MgAs2S6 (C2/m) was studied in r²SCAN (remark: doubtful: it relaxed to a cell whose proportions differ from the given one's by over 8%), where its atomic volume equals 23 Å^3/atom.
ZnBe3Se4 (P-43m, No. 215) (at 2.5 GPa) was studied in HSE06, where its unit-cell parameter a equals 5.235 Å, its ρ equals 4.725 g/cm^3, its ⟨dNN⟩ equals 2.250 Å, its shortest Se–X distance (X in the first shell) equals 2.231 Å, its maximum first-shell Se–neighbour separation r_max equals 2.385 Å and its ΔV/V0 equals -3.057 %.
Within MS-B86bl, alpha-SnS (Pnma, No. 62) (under biaxial strain of -2.4% in the (010) plane) is found to have a computed lowest direct bandgap of 1.120 eV. Measurements on unstrained SnS (orthorhombic puckered-layer (Pmcn), Pnma) find a smallest direct gap of 1.28 eV (300 K, polarized reflection/transmission).
SrAlF6 (Fm-3m) was studied in HSE06, where its average DOS within approximately ±0.2 eV of the Fermi level equals 1.515 states/eV per atom, its isotropic shear modulus μ (Hill approximation) equals 10.08 GPa, its Young's modulus (Voigt–Reuss–Hill average) equals 28.33 GPa, its elastic constant C11 equals 114.0 GPa, its elastic constant C12 equals 18.05 GPa and its elastic constant C44 equals 0.43 GPa.
Within HSE06, Na2Te (Fm-3m, No. 225) is found to have a computed energy gap of 2.9 eV.
Mo2YLa5O12 (P1, No. 1) was studied in PBEsol+DMFT (remark: not the ground state), where its largest lasting magnetic moment of any d shell in the paramagnetic regime equals 2.791 μ_B and its largest instantaneous d-electron local moment equals 2.957 μ_B.
ScInO2 (C2/m, No. 12) was studied in LDA, where its atomic volume equals 15 Å^3/atom.
AuSr2O2Br (R-3m, No. 166) was studied in PBEsol, where its elastic constant C33 equals 84.09 GPa, its elastic constant C44 equals 14.00 GPa, its νH equals 0.348, its longitudinal wave velocity of the polycrystalline aggregate equals 3.584 km s⁻¹, its polycrystalline transverse sound velocity equals 1.731 km s⁻¹ and its Debye temperature derived from elastic moduli equals 204.9 K.